First-principles data

B4Fe3Mn in Pc was studied in PBEsol, where its average bond length from Mn to its 7 closest atoms equals 2.141 Å and its average bond length from Fe to its 7 closest atoms equals 2.134 Å.
Within r2SCAN, a neutral Ga interstitial in In2Ga3N5 in I-4m2 (50-atom cell) is found to have a largest host-atom relaxation distance of 1.107 Å.
Within r2SCAN, Bi7PbRu4 in Cm is found to have a volume per atom of 24.1 Å3/atom.
A neutral oxygen-site vacancy (next to 1 Ge) in GeLa2MoO8 in I-4 (24-atom simulation cell, with respect to the elemental phases) was studied in HSE06 (remark: doubtful: it includes the strain energy of another functional's geometry), where its E_form equals 4.18 eV.
A sheet of HfSn2S4Se2 in C2/m (1 layer) was studied in BEEF-vdW, where its cleavage energy E_cl equals 0.20 J/m².
The (110) surface of CoPtNi2Al4 in P4mm (6.1 Å film) was studied in r2SCAN, where its net spin moment equals 0.14 μB per atom.
Within PBEsol, a scandium dopant on a barium site in Ba3O9W2 in R-3c (site fraction 1/6) is found to have a substitution energy of 2.32 eV.
When CdTe (F-43m) is measured, the electron affinity is 4.28 eV. the cadmium telluride(001) surface in Pbca (film 8.0 angstroms in thickness) was studied in r²SCAN+rVV10, where its EA equals 3.70 eV.
Within HSE12s, the Cl6NbRb(11-20) surface in R-3m (film 4.8 angstroms in thickness) is found to have an EA of 4.84 eV.
HgMgSe3Zn in P3m1 was studied in HISS, where its computed largest E_g near the Fermi energy equals 1.575 eV and its computed energy gap between occupied and unoccupied states equals 1.575 eV.
Within PBEsol, the Al4Co2NiRh(10-10) surface in R-3m (film 5.9 angstroms in thickness) is found to have a workfunction of 4.44 eV.
Within vdW-DF-cx, Co7Ni2 in P-31m is found to have an average DOS within approximately ±0.4 eV of the Fermi level of 1.147 states/eV per atom, a spin polarization near E_F of -63.75 % and a largest local spin magnetic moment μ_spin of 1.698 Bohr magnetons.